Calculated properties

Task: estimate the MACE-MPA-0 (machine-learned potential) result for Cu<sub>2</sub>CdSnSeS<sub>3</sub> (space group Cm).
Answer: heat of formation -0.41 eV/atom

Task: estimate the PET-MAD-S 1.6 (machine-learned potential) result for CsCaScF<sub>6</sub> (space group P-6).
Answer: K<sub>0</sub> 80 GPa

Task: estimate the DFT-PBEsol result for LaTiSi<sub>3</sub> (space group P6<sub>3</sub>/mmc).
Answer: electron-phonon resistivity at 300 K 26.1 micro-ohm cm

Q: What does DFT-r2SCAN give for wurtzite boron arsenide (space group P6<sub>3</sub>mc)?
A: The lattice parameter a is 3.367 Å, the c-axis length is 5.578 Å, the theoretical density is 5.197 g/cm^3, the mean NN distance is 2.067 Å and the mean bond length at the As site for 4-fold coordination is 2.072 Å.
Experimentally, BAs (zincblende, F-43m) has a density of 5.22 g/cm³ (300 K).

Task: estimate the mBJ result for MgCdO2 (space group I-42d) (remark: doubtful).
Answer: m<sub>h</sub>* (harmonic average over directions) 2.355 m_0

Task: estimate the DFT-PBEsol result for Ba<sub>2</sub>Ir<sub>2</sub>CuRhB<sub>4</sub> (space group C222).
Answer: Debye temperature derived from elastic moduli 316.6 K

Q: What does MS-B86bl give for YNiGe (space group P63/mmc)?
A: The mean density of states in a window of roughly ±0.2 eV centred on E<sub>F</sub> is 0.820 states/eV per atom.

Task: estimate the MACE-MPA-0 (machine-learned potential) result for CdZn7Se2Te6 (space group Pmm2) (+1.6% biaxial strain in the (010) plane).
Answer: strain energy E<sub>s</sub> 3.876 meV/atom and half-trace of the in-plane stress tensor (compression negative) 1.320 GPa

Task: estimate the CHGNet 0.3.0+D3(BJ) (machine-learned potential) result for SnSiO4 (space group I-4) (at 2.5 GPa).
Answer: mean atomic volume 14.8 Å^3/atom

Q: What does revPBE0 give for RbKBr<sub>2</sub> (space group Fm-3m) (at the lattice parameters of RbKCl<sub>2</sub>) (remark: without LO-TO splitting)?
A: The highest optical phonon frequency at Γ is 101 cm-1.

Task: estimate the DFT-PBEsol result for Ba<sub>2</sub>AuO<sub>2</sub>Br (space group R-3m) (remark: doubtful).
Answer: m<sub>h</sub>* (harmonic average over directions) 3.941 m_0

Q: What does DFT-PBEsol give for MgSO<sub>4</sub> (magnesium sulfate) (space group I-4) (under uniaxial strain of -1% in the [001] direction)?
A: The mean atomic volume is 17.3 Å^3/atom.
Experimentally, unstrained MgSO4 (Pnma) has a volume of 11.39 Å³/atom (300 K, diffraction).

Task: estimate the SevenNet-l3i5 (machine-learned potential) result for ZrTiZn<sub>4</sub> (space group Pmmm).
Answer: mean atomic volume 16.4 Å^3/atom

Task: estimate the optB88-vdW result for Ba2CoAuN (space group P4/mmm).
Answer: mean density of states in a window of roughly ±0.2 eV centred on E<sub>F</sub> 0.483 states/eV per atom

Q: What does DD-r²SCANH give for MnAlF<sub>5</sub> (space group Immm)?
A: The calculated band gap is 9.62 eV.

Task: estimate the PET-MAD-S 1.6 (machine-learned potential) result for Rb<sub>2</sub>Sc<sub>2</sub>F<sub>4</sub>Br<sub>3</sub>Cl (space group I4mm).
Answer: mean atomic volume 24.8 Å^3/atom